Computed values

[DFT (PBE)] triclinic Na2Be4(B2O5)(BO3)2 (space group P1, No. 1): lattice constant a = 8.913 Å, lattice constant b = 12.933 Å, lattice constant c = 15.389 Å, cell angle α = 89.98 degrees, cell angle β = 89.97 degrees, cell angle γ = 69.78 degrees
[SCAN] cubic ScAu (space group Pm-3m, No. 221): formation energy = -1.1 eV per atom [measured: formation enthalpy -152 kJ/mol]